First-principles data

Compound	Symmetry	System	Functional	Bulk modulus [GPa]	experimental value
Gd3Pt2AuIn3	P-62m	-	SevenNet-l3i5 (machine-learned potential)	88	-
Zr3B2	No. 127	-	DFT (PBEsol)	155	-
ordered In0.625Ga0.375Bi	No. 12	-	DFT (PBEsol)	51	-
MgCu2Zn3O6	No. 157	-	r2SCAN meta-GGA	143	-
Mo3Rh2Ni	No. 187	-	HSE06 hybrid DFT	277	-
Sr2Mg2ZnIn3Si4	No. 8	-	PET-OMat-S (machine-learned potential)	46	-
Pt4GeTe5	No. 166	-	DFT (PBEsol)	111	-
delafossite ScCuO2	R-3m	-	HSE06 hybrid DFT	146	-
SnNi3S4	P-43m	-	DFT (PBEsol)	61	-
Co2Pd2Mn	No. 107	-	DFT (PBEsol)	185	-
SrCaTeO5	No. 8	-	r2SCAN meta-GGA	96	-
PtVGeSi	P4mm	-	DFT (PBEsol)	172	-
Nb5CN4	No. 166	-	SevenNet-0 (machine-learned potential)	261	-
AlB2-type MoB2	-	-	r2SCAN meta-GGA	314	bulk modulus 317 GPa (powder, synchrotron XRD in a diamond anvil cell to 32.1 GPa)
MoRu5Si4	No. 123	-	HSE06 hybrid DFT	299	-
TiNb2Ru4Al	No. 160	R3m ordering, 25% unlike pairs	SevenNet-l3i5 (machine-learned potential)	240	-
TiPd3Au2	No. 65	-	EAM (force field)	156	-
RhIn2	No. 62	-	r2SCAN meta-GGA	86	-
PtHgF6	No. 148	constrained to the NiHgF6 lattice	SevenNet-l3i5+D3(BJ) (machine-learned potential)	62	-
Gd2Pd6In	No. 164	-	r2SCAN meta-GGA	117	-
Nb3C4	No. 71	-	DFT (PBEsol)	279	-
LuCrRh6	No. 123	-	HSE06 hybrid DFT	231	-
PdCu4Ni2	No. 2	-	DFT (PBEsol)	191	-
hexagonal C40 TiSi2	-	-	PET-OMat-S (machine-learned potential)	135	TiSi2 (Fddd): bulk modulus 148.9 GPa (single crystal, Hill average of Nakamura's measured elastic constants)